First-principles data

Co-Pd compound Co4Pd (R-3m) / EAM (force field) / elastic constant C44: 53.85 GPa / Voigt-Reuss-Hill Poisson ratio ν_VRH: 0.350 / longitudinal sound speed in the polycrystalline material: 5.218 km s⁻¹ / transverse sound velocity vt of the polycrystalline aggregate: 2.505 km s⁻¹ / θD from elastic constants: 365.5 K
Mg6SnSSe6 (R3m) / SevenNet-0 (machine-learned potential) / elastic constant C44: 30.78 GPa / Voigt-Reuss-Hill Poisson ratio ν_VRH: 0.292 / longitudinal sound speed in the polycrystalline material: 4.885 km s⁻¹ / transverse sound velocity vt of the polycrystalline aggregate: 2.647 km s⁻¹ / θD from elastic constants: 316.4 K
BaYFeNiO5 (P4mm) / PET-OMat-S (machine-learned potential) / elastic constant C44: 42.65 GPa / Voigt-Reuss-Hill Poisson ratio ν_VRH: 0.302 / longitudinal sound speed in the polycrystalline material: 5.936 km s⁻¹ / transverse sound velocity vt of the polycrystalline aggregate: 3.163 km s⁻¹ / θD from elastic constants: 445.3 K
sodium gold arsenide Na5AuAs2 (R-3m) / MACE-MPA-0 (machine-learned potential) / elastic constant C44: 4.16 GPa / Voigt-Reuss-Hill Poisson ratio ν_VRH: 0.356 / longitudinal sound speed in the polycrystalline material: 3.317 km s⁻¹ / transverse sound velocity vt of the polycrystalline aggregate: 1.569 km s⁻¹ / θD from elastic constants: 182.9 K
PbHg4S3Se2 (I4mm) / PET-OMAD-S (machine-learned potential) / elastic constant C44: 16.52 GPa / Voigt-Reuss-Hill Poisson ratio ν_VRH: 0.344 / longitudinal sound speed in the polycrystalline material: 3.120 km s⁻¹ / transverse sound velocity vt of the polycrystalline aggregate: 1.521 km s⁻¹ / θD from elastic constants: 180.2 K
Y-Pd-Al compound Y3Pd2Al (P4/mmm) / SevenNet-0 (machine-learned potential) / elastic constant C44: 18.73 GPa / Voigt-Reuss-Hill Poisson ratio ν_VRH: 0.390 / longitudinal sound speed in the polycrystalline material: 4.025 km s⁻¹ / transverse sound velocity vt of the polycrystalline aggregate: 1.712 km s⁻¹ / θD from elastic constants: 204.2 K
Cs3RbK2As2 (P3m1) / PET-MAD-S 1.6 (machine-learned potential) / elastic constant C44: 6.32 GPa / Voigt-Reuss-Hill Poisson ratio ν_VRH: 0.294 / longitudinal sound speed in the polycrystalline material: 2.412 km s⁻¹ / transverse sound velocity vt of the polycrystalline aggregate: 1.304 km s⁻¹ / θD from elastic constants: 123.2 K
TiZr3S6Se2 (R-3m) / MACE-MPA-0+D3(BJ) (machine-learned potential) / elastic constant C44: 27.29 GPa / Voigt-Reuss-Hill Poisson ratio ν_VRH: 0.262 / longitudinal sound speed in the polycrystalline material: 4.441 km s⁻¹ / transverse sound velocity vt of the polycrystalline aggregate: 2.521 km s⁻¹ / θD from elastic constants: 296.0 K
Cd2Zn5Te7 (R3m) / PET-OMAD-S (machine-learned potential) / elastic constant C44: 17.47 GPa / Voigt-Reuss-Hill Poisson ratio ν_VRH: 0.309 / longitudinal sound speed in the polycrystalline material: 3.535 km s⁻¹ / transverse sound velocity vt of the polycrystalline aggregate: 1.858 km s⁻¹ / θD from elastic constants: 199.7 K
CaGa2Te4 (P-42m) / PET-MAD-S 1.6 (machine-learned potential) / elastic constant C44: 0.30 GPa / Voigt-Reuss-Hill Poisson ratio ν_VRH: 0.430
Co-Au-Ni compound CoAu2Ni2 (I4mm) / EAM (force field) / elastic constant C44: 74.68 GPa / Voigt-Reuss-Hill Poisson ratio ν_VRH: 0.386 / longitudinal sound speed in the polycrystalline material: 3.723 km s⁻¹ / transverse sound velocity vt of the polycrystalline aggregate: 1.603 km s⁻¹ / θD from elastic constants: 226.8 K
Lu-Fe-Zn compound LuFeZn4 (F-43m) / PBEsol / elastic constant C44: 67.94 GPa / maximum spin magnetic moment on a single atom: 1.604 μ_B / Voigt-Reuss-Hill Poisson ratio ν_VRH: 0.261 / longitudinal sound speed in the polycrystalline material: 4.604 km s⁻¹ / transverse sound velocity vt of the polycrystalline aggregate: 2.620 km s⁻¹ / θD from elastic constants: 355.0 K
Rh8Ga (I4/mmm) / PET-OMat-S (machine-learned potential) / elastic constant C44: 130.4 GPa / Voigt-Reuss-Hill Poisson ratio ν_VRH: 0.300 / longitudinal sound speed in the polycrystalline material: 5.580 km s⁻¹ / transverse sound velocity vt of the polycrystalline aggregate: 2.983 km s⁻¹ / θD from elastic constants: 410.4 K
V-Mn-Co-Ga compound VMnCo4Ga2 (R-3m), R-3m configuration, 50% heteroatomic pairs / PET-OMat-S (machine-learned potential) / elastic constant C44: 69.39 GPa / highest phonon frequency at q = 0 for the cell used in the calculation: 270.8 cm-1 / energy relative to the R-3m ordering with 100% unlike pairs: 53.25 meV per atom / Voigt-Reuss-Hill Poisson ratio ν_VRH: 0.299 / longitudinal sound speed in the polycrystalline material: 5.766 km s⁻¹ / transverse sound velocity vt of the polycrystalline aggregate: 3.087 km s⁻¹
Zn5HgSe3Te3 (P3m1) / SevenNet-l3i5 (machine-learned potential) / elastic constant C44: 15.49 GPa / Voigt-Reuss-Hill Poisson ratio ν_VRH: 0.330 / longitudinal sound speed in the polycrystalline material: 3.500 km s⁻¹ / transverse sound velocity vt of the polycrystalline aggregate: 1.762 km s⁻¹ / θD from elastic constants: 194.2 K
Ti-Ru-Ni-Al compound Ti3Ru4Ni2Al3 (P-3m1), P-3m1 configuration, 67% heteroatomic pairs / PET-OMat-S (machine-learned potential) / elastic constant C44: 90.69 GPa / Voigt-Reuss-Hill Poisson ratio ν_VRH: 0.285 / longitudinal sound speed in the polycrystalline material: 6.536 km s⁻¹ / transverse sound velocity vt of the polycrystalline aggregate: 3.586 km s⁻¹ / θD from elastic constants: 498.2 K
Ba-Au-Ga compound BaAu3Ga (I4mm) / MACE-MPA-0 (machine-learned potential) / elastic constant C44: 15.51 GPa / Voigt-Reuss-Hill Poisson ratio ν_VRH: 0.379 / longitudinal sound speed in the polycrystalline material: 2.648 km s⁻¹ / transverse sound velocity vt of the polycrystalline aggregate: 1.170 km s⁻¹ / θD from elastic constants: 135.5 K
CrCoAl (I4mm) / MACE-MPA-0 (machine-learned potential) (remark: doubtful: it relaxed to a cell whose proportions differ from the given one's by over 8%) / elastic constant C44: 136.7 GPa / Voigt-Reuss-Hill Poisson ratio ν_VRH: 0.273 / longitudinal sound speed in the polycrystalline material: 6.000 km s⁻¹ / transverse sound velocity vt of the polycrystalline aggregate: 3.355 km s⁻¹ / θD from elastic constants: 488.8 K
Ag2CuAlS4 (I-4) / PET-MAD-S 1.6 (machine-learned potential) / elastic constant C44: 13.46 GPa / Voigt-Reuss-Hill Poisson ratio ν_VRH: 0.432
Mn-Ni compound MnNi7 (P-6m2) / MACE-MPA-0 (machine-learned potential) / elastic constant C44: 65.40 GPa / Voigt-Reuss-Hill Poisson ratio ν_VRH: 0.311 / longitudinal sound speed in the polycrystalline material: 5.837 km s⁻¹ / transverse sound velocity vt of the polycrystalline aggregate: 3.059 km s⁻¹ / θD from elastic constants: 456.3 K
tetragonal TlInSe2 (I4/mcm) / PET-OMAD-S (machine-learned potential) / elastic constant C44: 12.37 GPa / Voigt-Reuss-Hill Poisson ratio ν_VRH: 0.277 / longitudinal sound speed in the polycrystalline material: 2.560 km s⁻¹ / transverse sound velocity vt of the polycrystalline aggregate: 1.422 km s⁻¹ / θD from elastic constants: 156.9 K; vs measured: C44 = 11.88 GPa (single crystal, ultrasonic pulse-echo overlap)
Sc-Ti-Pd compound Sc2TiPd (P4/mmm), using the Sc2ZrPd cell parameters / PBEsol / elastic constant C44: 49.01 GPa / Voigt-Reuss-Hill Poisson ratio ν_VRH: 0.279 / longitudinal sound speed in the polycrystalline material: 4.855 km s⁻¹ / transverse sound velocity vt of the polycrystalline aggregate: 2.686 km s⁻¹ / θD from elastic constants: 328.4 K
CuGePS (R3m) / PET-OMAD-S (machine-learned potential) / elastic constant C44: 34.22 GPa / Voigt-Reuss-Hill Poisson ratio ν_VRH: 0.311 / longitudinal sound speed in the polycrystalline material: 5.456 km s⁻¹ / transverse sound velocity vt of the polycrystalline aggregate: 2.858 km s⁻¹ / θD from elastic constants: 360.2 K
scandium titanium bismuth phosphide ScTi3Bi2P2 (P3m1) / PET-MAD-S 1.6 (machine-learned potential) / elastic constant C44: 80.56 GPa / Voigt-Reuss-Hill Poisson ratio ν_VRH: 0.245 / longitudinal sound speed in the polycrystalline material: 4.956 km s⁻¹ / transverse sound velocity vt of the polycrystalline aggregate: 2.881 km s⁻¹ / θD from elastic constants: 353.3 K
Ta-Nb-Rh compound TaNbRh6 (P4/mmm) / PET-OMAD-S (machine-learned potential) / elastic constant C44: 182.7 GPa / Voigt-Reuss-Hill Poisson ratio ν_VRH: 0.259 / longitudinal sound speed in the polycrystalline material: 5.919 km s⁻¹ / transverse sound velocity vt of the polycrystalline aggregate: 3.377 km s⁻¹ / θD from elastic constants: 461.4 K
In7GaSe5S3 (P3m1) / rVV10 / elastic constant C44: 7.97 GPa / Voigt-Reuss-Hill Poisson ratio ν_VRH: 0.297
Cs-Na-Bi compound CsNa2Bi (R3m) / SevenNet-0 (machine-learned potential) / elastic constant C44: 4.83 GPa / Voigt-Reuss-Hill Poisson ratio ν_VRH: 0.256 / longitudinal sound speed in the polycrystalline material: 2.220 km s⁻¹ / transverse sound velocity vt of the polycrystalline aggregate: 1.271 km s⁻¹ / θD from elastic constants: 117.8 K
La2Te2HF (P-6m2) / PET-MAD-S 1.6+D3(BJ) (machine-learned potential) / elastic constant C44: 46.51 GPa / Voigt-Reuss-Hill Poisson ratio ν_VRH: 0.240 / longitudinal sound speed in the polycrystalline material: 4.434 km s⁻¹ / transverse sound velocity vt of the polycrystalline aggregate: 2.593 km s⁻¹ / θD from elastic constants: 299.6 K
nickel boride Ni2B (P63/mmc) / MACE-MPA-0 (machine-learned potential) / elastic constant C44: 70.03 GPa / Voigt-Reuss-Hill Poisson ratio ν_VRH: 0.354 / longitudinal sound speed in the polycrystalline material: 5.859 km s⁻¹ / transverse sound velocity vt of the polycrystalline aggregate: 2.785 km s⁻¹ / θD from elastic constants: 445.0 K
RbKGeF6 (P312) / PET-MAD-S 1.6 (machine-learned potential) / elastic constant C44: 9.93 GPa / Voigt-Reuss-Hill Poisson ratio ν_VRH: 0.311 / longitudinal sound speed in the polycrystalline material: 3.253 km s⁻¹ / transverse sound velocity vt of the polycrystalline aggregate: 1.705 km s⁻¹ / θD from elastic constants: 212.1 K
Fe-Ni compound Fe3Ni2 (P-3m1) / PET-OMat-S (machine-learned potential) / elastic constant C44: 17.99 GPa / Voigt-Reuss-Hill Poisson ratio ν_VRH: 0.428 / longitudinal sound speed in the polycrystalline material: 4.896 km s⁻¹ / transverse sound velocity vt of the polycrystalline aggregate: 1.735 km s⁻¹ / θD from elastic constants: 250.7 K
Sc-Pt-Cu compound Sc3PtCu2 (P4/mmm) / MACE-MPA-0 (machine-learned potential) / elastic constant C44: 49.65 GPa / Voigt-Reuss-Hill Poisson ratio ν_VRH: 0.297 / longitudinal sound speed in the polycrystalline material: 4.616 km s⁻¹ / transverse sound velocity vt of the polycrystalline aggregate: 2.482 km s⁻¹ / θD from elastic constants: 317.9 K